Simulation summary

orthorhombic LaRhO3 | DD-r2SCANH with spin-orbit coupling | calculated electronic band gap 1.74 eV [lab value: band gap 1.35 eV]
half-Heusler LiAlSi | r2SCAN meta-GGA | calculated electronic band gap 0.31 eV
chalcopyrite AgGaSe2, start: HSE06 | GW (G₀W₀@HSE06) | calculated electronic band gap 1.77 eV [lab value: band gap 1.8 eV (powder, optical band gap)]
hexagonal SrGa12O19 (P6_3mc) | HSE06 hybrid DFT | calculated electronic band gap 3.98 eV
orthorhombic HfTi2N4 (Cmcm) | HSE06 hybrid DFT | calculated electronic band gap 0.00 eV
monoclinic HBO2 (P2_1/c) | HSE06 hybrid DFT | calculated electronic band gap 8.53 eV
YMoO3 (Pnma) | r2SCANh | calculated electronic band gap 2.53 eV
cubic BAs | r2SCAN meta-GGA | calculated electronic band gap 1.38 eV [lab value: band gap 1.82 eV (zincblende)]
tetragonal ordered Hf0.75Zr0.25O2 (I-42m) | HSE06 hybrid DFT | calculated electronic band gap 6.15 eV
hexagonal Li3OCl (P6_3/mmc) | HSE06 hybrid DFT | calculated electronic band gap 3.20 eV
triclinic K2Ca3Si3O10 (P-1) | HSE06 hybrid DFT | calculated electronic band gap 5.83 eV
monoclinic Na2BeB2O5 (C2/c) | HSE06 hybrid DFT | calculated electronic band gap 6.76 eV